Simulation summary

With DFT-PBE, we obtain for germanium at the antimony position (Ge(Sb)) in InGaAsSb in R3m (1 out of 7) a lattice constant a of 4.335 Å, a lattice constant c of 21.73 Å, a mean distance from the doped site to its 4 nearest neighbours of 2.582 Å and a change in volume per atom of -1.942 %.
Calculations on Mg2ZnO3 in I4/mmm with DFT-PBEsol yield a lattice constant a of 2.996 Å and a lattice constant c of 12.68 Å.
With DFT-PBEsol, we obtain for a 2D slab of SnSSe a lattice constant a of 3.725 Å and a height between the outermost atoms of 3.062 Å.
Calculations on NbCoCu in Imma with DFT-PBEsol yield a lattice constant a of 4.678 Å, a lattice constant b of 4.843 Å and a lattice constant c of 6.755 Å.
With DFT-PBEsol, we obtain for gallium at the cobalt position (Ga(Co)) in CoNiSi4 in R-3m (1 out of 4) a lattice constant a of 3.828 Å, a lattice constant c of 18.81 Å, a mean distance from the doped site to its 8 nearest neighbours of 2.480 Å and a change in volume per atom of 4.790 %.
Calculations on Cr3S4 in C2/m with DFT-PBEsol (remark: not the ground state) yield a lattice constant a of 11.95 Å, a lattice constant b of 3.350 Å, a lattice constant c of 5.880 Å, a density of 4.550 g/cm³, a mean distance to the nearest neighbour of 2.327 Å and a β of the conventional cell of 118.2 °. Experiment gives Cr3S4 (C2/m) b = 3.428 Å (powder, X-ray diffraction, on the paper's own axes) and a density of 4.16 g/cm³.
With DFT-PBE, we obtain for InGa2Al2Sb5 in Cm a lattice constant a of 7.724 Å, a lattice constant b of 4.460 Å and a lattice constant c of 18.39 Å.
With DFT-PBE, we obtain for ZnAl in R-3m a lattice constant a of 2.869 Å and a lattice constant c of 13.34 Å.
With DFT-PBEsol, we obtain for antimony at the selenium position (Sb(Se)) in pyrite-type zinc diselenide (1 out of 16) a lattice constant a of 6.268 Å, a mean distance from the doped site to its 4 nearest neighbours of 2.629 Å and a change in volume per atom of 1.508 %.
With DFT (LDA), we obtain for a (101) film of NiCu (about 8 Å thick ({111} on the underlying cubic axes)) a lattice constant a of 2.441 Å, a lattice constant b of 4.271 Å, a mean distance to the nearest neighbour of 2.406 Å and a height between the outermost atoms of 6.041 Å.
Calculations on lead at the silver position (Pb(Ag)) in CsAgO in I4/mmm (x_Pb = 25%) with DFT-PBEsol yield a lattice constant a of 10.50 Å, a lattice constant c of 6.024 Å, a mean distance from the doped site to its 2 nearest neighbours of 2.197 Å and a change in volume per atom of 5.218 %.
Calculations on Sc2InN3 in P-3m1 with DFT-PBEsol yield a lattice constant a of 3.218 Å and a lattice constant c of 7.769 Å.
Calculations on sulfur at the carbon position (S(C)) in tetragonal lanthanum carbide (1 out of 16) with DFT-r2SCAN yield a lattice constant a of 3.960 Å, a lattice constant c of 6.655 Å, a mean distance from the doped site to its nearest neighbour of 1.716 Å and a change in volume per atom of 1.741 %.
Calculations on tetrapalladium sulfide (Pd4S) in P-42_1c with DFT-PBEsol yield a lattice constant a of 5.100 Å and a lattice constant c of 5.544 Å. In experiments on it, a = 5.115, c = 5.59 Å (tetragonal, Pd4Se type).
With DFT (LDA), we obtain for sulfur at the boron position (S(B)) (site 2 of 4) in WMoB4 in R3m (1 out of 16) a lattice constant a of 3.006 Å, a lattice constant c of 20.95 Å, a mean distance from the doped site to its 3 nearest neighbours of 2.040 Å and a change in volume per atom of 2.605 %.
With DFT-PBEsol, we obtain for MgZn5Te6 in P1 a lattice constant a of 4.319 Å, a lattice constant b of 7.111 Å and a lattice constant c of 11.47 Å.
Calculations on 2H-tantalum(IV) sulfide in P6_3/mmc with PBE+D3(BJ) yield a lattice constant a of 3.301 Å, a lattice constant c of 12.02 Å, a density of 7.176 g/cm³, a mean distance to the nearest neighbour of 2.469 Å and a mean spacing of the layers of 6.008 Å. Experimentally, it has a = 3.31, c = 12.1 Å (2H, powder, X-ray diffraction) and a density of 6.86 g/cm³ (hexagonal).
With DFT-PBE, we obtain for selenium at the nitrogen position (Se(N)) (site 2 of 4) in NbMoN2 in P3m1 (x_Se = 6.25%) a lattice constant a of 2.939 Å, a lattice constant c of 11.65 Å, a mean distance from the doped site to its 6 nearest neighbours of 2.419 Å and a change in volume per atom of 4.324 %.
Calculations on B substituting for Si in SiSe2 in Ibam (25% B) with PBE+D3(BJ) yield a lattice constant a of 5.211 Å, a lattice constant b of 10.03 Å, a lattice constant c of 5.729 Å, a mean distance from the doped site to its 4 nearest neighbours of 2.078 Å and a change in volume per atom of -7.181 %.
With DFT-r2SCAN, we obtain for Ta2TiC3 in Immm a lattice constant a of 3.130 Å, a lattice constant b of 4.427 Å and a lattice constant c of 9.391 Å.
With DFT-PBEsol, we obtain for iron at the cobalt position (Fe(Co)) in FeSi-type cobalt monosilicide (x_Fe = 25%) a lattice constant a of 4.395 Å, a mean distance from the doped site to its 13 nearest neighbours of 2.517 Å and a change in volume per atom of 0.626 %.
With DFT-PBE, we obtain for MgZnO2 in P3m1 a lattice constant a of 3.300 Å and a lattice constant c of 5.209 Å.
Calculations on Zn2SSe in P-4m2 with DFT-PBEsol yield a lattice constant a of 3.883 Å and a lattice constant c of 5.490 Å.
With DFT-PBE, we obtain for In3Ga2P3Sb2 in Cm a lattice constant a of 7.400 Å, a lattice constant b of 4.272 Å and a lattice constant c of 17.82 Å.